Simulation summary

## Ca(N₃)₂ (space group Fddd, No. 70)
PBE results
calculated direct band gap: 3.43 eV

## shcherbinaite (V₂O₅)
HSE06 results
calculated direct band gap: 3.67 eV
experiment: smallest direct gap 2.3 eV (powder, diffuse reflectance)

## LaRu3B2 (space group P6/mmm)
r²SCAN results
V/N: 13.6 A^3/atom
experiment: volume 13.63 Å³/atom (diffraction)

## TlHg₂SbTe₄ (space group P3̄m1, No. 164)
r2SCAN+rVV10 results
G: 10 GPa
modulus of elasticity: 29 GPa

## KCO2F (space group Pnma)
PBE0 results
calculated direct band gap: 7.86 eV
mass density: 2.04 g cm⁻³
energy relative to competing phases: 17 meV atom⁻¹

## TiO2-II (space group Pbcn)
r2SCANh results
formation energy from the elements: -3.36 eV atom⁻¹
experiment: TiO2 (phase not stated): formation enthalpy -944.7 kJ/mol (298 K)

## CsAgCuF₅ (space group C2/c, No. 15)
r²SCAN results
mass density: 5.04 g cm⁻³
energy relative to competing phases: 22 meV atom⁻¹
atomisation energy per atom: 3.46 eV atom⁻¹
total density of states (TDOS) at E_F: 0.13 per eV per atom

## β-MoB (space group Cmcm, No. 63)
PBE results
mass density: 8.53 g cm⁻³
energy relative to competing phases: 11 meV atom⁻¹
atomisation energy per atom: 6.78 eV atom⁻¹
total density of states (TDOS) at E_F: 0.47 per eV per atom
experiment: density 8.4 g/cm³ (β)

## LiInGeSe₄ (space group I4̄, No. 82)
r2SCAN+rVV10 results
net magnetic moment μ: 0.00 μ_B/atom

## Na₂Tl₁₀O₅Cl₂ (space group P2/m, No. 10)
r2SCAN+rVV10 results
G: 12 GPa
modulus of elasticity: 31 GPa

## SrBiMn2O6 (space group I4mm)
r²SCAN results
net magnetic moment μ: 0.70 μ_B/atom

## Fe₃O₃(AsO₄) (space group R3m, No. 160)
r2SCAN+U results
mass density: 4.41 g cm⁻³
energy relative to competing phases: 19 meV atom⁻¹